Crystal; Space group; Case; expt.; Functional; Result
CaPb₂Te₃; No. 164; -; -; HSE06; heat of formation -0.91 eV/atom
C₄H₈N₁₂O₆; No. 14; -; -; HSE06+D3(BJ); computed E_g^dir 3.146 eV
Tm2O2Se; P-3m1; -; a = 3.774 Å (single crystal, 100 K, single-crystal X-ray diffraction); PBEsol; "density ρ 9.092 g/cm^3; average nearest-neighbor distance 2.366 Å; unit cell dimension a 3.736 Å; c-axis length 6.783 Å; mean distance between the selenium site and the 6 closest atoms 2.944 Å"
TiGeO₄; No. 119; -; -; rigid-ion Morse (force field); "elastic constant C44 91.50 GPa; Voigt-Reuss-Hill Poisson ratio ν_VRH 0.310; polycrystalline longitudinal elastic wave velocity v_l 8.430 km s⁻¹; shear sound speed (polycrystalline) 4.424 km s⁻¹; Debye temperature from elastic constants 666.6 K"
FeNi₄Cd₃; No. 123; -; -; PBEsol+DMFT; "long-time d-shell moment in the paramagnet (maximum over sites) 2.504 μB; largest equal-time local magnetic moment of any d shell 2.710 μB"
In5As2P2Sb; P1; P1 order with 56% unlike pairs; -; HSE06; computed bandgap 0.70 eV
C₂H₈IN; No. 12; P = 3 GPa; -; DD-r2SCANH; computed bandgap 7.22 eV
CdScPS; R3m; -; -; OFR2; average volume per atom 25.2 Å^3/atom
Rh₄Cu₂In₂BC; No. 139; sheared by +4.5% between the [110] and [001] axes; -; HSE06; computed bandgap 0.00 eV
sinoite (disilicon dinitride oxide); -; -; -; HSE06; computed bandgap 6.56 eV
Mg₁₀N₄SeS₃; No. 1; -; -; SCAN; electron effective mass 0.25 m_e
GaAl₂BN₄; No. 10; -; -; HSE06; average volume per atom 8.1 Å^3/atom